- EuAgAs [P63/mmc]: r2SCAN meta-GGA (remark: doubtful: the cell isn't fully relaxed) DOS within ~0.2 eV of E_F 0.410 states/eV per atom, spin polarization around the Fermi energy 97.95 %, largest single-site spin moment (m_max) 6.548 Bohr magnetons
- ordered NiSi0.25Ge0.75 [Pm, No. 6]: DFT-LDA DOS within ~0.2 eV of E_F 0.294 states/eV per atom
- Ca2CuO3 [Immm, No. 71], sheared by +2.4% between the [001] and [100] axes: SCAN DOS within ~0.2 eV of E_F 0.116 states/eV per atom
- HfTiSe2Te2, sheet: r2SCAN+rVV10 DOS within ~0.2 eV of E_F 0.332 states/eV per atom
- NbWS2Se2 [P-6m2, No. 187]: rev-vdW-DF2 DOS within ~0.2 eV of E_F 0.477 states/eV per atom
- CaAgGaSb2 [P3m1]: PW91 DOS within ~0.2 eV of E_F 0.283 states/eV per atom
- Na [Im-3m]: AM05 DOS within ~0.2 eV of E_F 0.466 states/eV per atom, mean Fermi speed 10.57 10⁵ m/s
- Pd: GGA-PBE DOS within ~0.2 eV of E_F 2.248 states/eV per atom, mean Fermi speed 2.744 10⁵ m/s, polycrystalline shear modulus in the Voigt-Reuss-Hill approximation 42.24 GPa, E_Hill 116.9 GPa, elastic stiffness constant C11 198.8 GPa, elastic stiffness constant C12 153.1 GPa; vs lab value: shear modulus 43 GPa (polycrystal), Young's modulus 117 GPa (99.5% purity), C11 227.1 GPa (fcc, 298 K), C12 176 GPa (single crystal, 300 K)
- Hf2AuCuSi4 [P-4m2, No. 115]: PW91 DOS within ~0.2 eV of E_F 0.400 states/eV per atom
- K2NiF4-type Ba2RuO4 [I4/mmm, No. 139]: GGA-PBE DOS within ~0.2 eV of E_F 0.497 states/eV per atom, largest single-site spin moment (m_max) 1.025 Bohr magnetons
- Bi2Te3-type In2Te3 [R-3m, No. 166]: PBE+D3(BJ) DOS within ~0.2 eV of E_F 0.269 states/eV per atom
- La2PtO4 [I4/mmm, No. 139], at a pressure of 2 GPa: GGA-PBEsol (remark: doubtful) DOS within ~0.2 eV of E_F 0.327 states/eV per atom
- HfVNbS6 [P3m1], on the lattice of HfZrNbS6: DFT-LDA DOS within ~0.2 eV of E_F 0.494 states/eV per atom, spin polarization around the Fermi energy 44.75 %, largest single-site spin moment (m_max) 1.084 Bohr magnetons
- NaSr2SiBr [P4mm, No. 99], with the lattice vectors of NaSr2SiI: r2SCAN+D3(BJ) DOS within ~0.2 eV of E_F 0.125 states/eV per atom
- Ge2Ga2Te5 [P-3m1, No. 164]: optB88-vdW DOS within ~0.2 eV of E_F 0.408 states/eV per atom
- KIn2CP [P4mm, No. 99], under biaxial strain of -0.75% in the (110) plane: GGA-PBE (remark: doubtful) DOS within ~0.2 eV of E_F 0.161 states/eV per atom